PET-OMat-S (machine-learned potential) run on cubic Au3ZrS4 [P-43m] (remark: without LO-TO splitting) finished: maximum zone-center phonon frequency (no LO-TO splitting) = 362 1/cm
DFT (r2SCAN) run on cubic In2Ir [Fm-3m] finished: cell volume per atom = 21.4 Å³ per atom
DFT (r2SCAN) run on tetragonal Ni4Pt3Co [P4/mmm] finished: cell parameter a = 2.685 Å, lattice constant c = 13.93 Å, crystallographic density D_x = 14.53 g/cc, average nearest-neighbor distance ⟨d_NN⟩ = 2.549 Å
DFT-PBEsol run on cubic PbO [Fm-3m] finished: arithmetic mean of the Voigt and Reuss shear moduli = 38.71 GPa, E_Hill = 102.4 GPa, C11 = 175.9 GPa, C12 = 56.26 GPa, C44 = 28.71 GPa, Poisson's ratio (Voigt–Reuss–Hill average) = 0.323
DFT (r2SCAN) run on wolframite-type WFeO4, (001) plane strained biaxially by +2.25% finished: cell parameter a = 4.783 Å, lattice parameter b = 5.814 Å, lattice constant c = 4.877 Å, crystallographic density D_x = 7.436 g/cc, average nearest-neighbor distance ⟨d_NN⟩ = 1.898 Å, d_min(O–first shell) = 1.818 Å [measured: WFeO4 (P2/c): a = 4.742, b = 5.716, c = 4.971 Å (single crystal, 300 K, single-crystal XRD, on the paper's own axes); unstrained WFeO4 (ferberite, P2/c): density = 7.5 g/cm³ (specific gravity)]
DFT (r2SCAN) run on tetragonal TiOF [P41212] finished: electronic density of states near the Fermi level (within about 0.4 eV) = 0.510 states/eV per atom, spin polarization around the Fermi energy = 98.52 %, maximum local spin moment = 0.739 Bohr magnetons
DFT (r2SCAN) run on tetragonal Bi2LuY [P4/mmm] (remark: without LO-TO splitting) finished: maximum zone-center phonon frequency (no LO-TO splitting) = 152 1/cm
DFT-PBEsol run on monoclinic SnBa5S6 [C2/m] (remark: doubtful) finished: hole effective mass (harmonic mean over directions) = 1.695 m₀
HLE17 run on orthorhombic Zn3PbS2Se2 [Cmm2] finished: average electron effective mass = 0.34 m₀
MACE-MPA-0 (machine-learned potential) run on monoclinic Pt4MoSe10 [C2/m] (remark: doubtful: it includes the strain energy of another functional's geometry) finished: formation energy from the elements = -0.34 eV per atom
HISS run on monoclinic NiCa2N2 [C2/m], uniaxial strain ∥ [010]: +1% (remark: doubtful) finished: calculated E_g = 0.89 eV
DFT (LDA) run on trigonal W2GaNaO8 [P-3m1] finished: average electron effective mass = 2.08 m₀
PBEsol+SOC run on orthorhombic NiCdO2 [Pmmm] finished: maximum local spin moment = 1.364 Bohr magnetons, maximum magnitude of the site-projected orbital moment = 0.166 Bohr magnetons
DFT (r2SCAN) run on W3Pt [Pm-3n], -1% biaxial strain in the (001) plane finished: crystallographic density D_x = 19.96 g/cc, average nearest-neighbor distance ⟨d_NN⟩ = 2.563 Å, d_min(Pt–first shell) = 2.776 Å, largest Pt–ligand distance in the first coordination shell = 2.809 Å, lattice strain Δd/d_0 of the (001) planes = 0.574 %
AM05 run on monoclinic SnSrCs2GeS4 [Cm] finished: average electron effective mass = 0.46 m₀
DFT (r2SCAN) run on trigonal ordered Hg0.5Zn0.5Te [P3m1] finished: formation energy from the elements = -0.35 eV per atom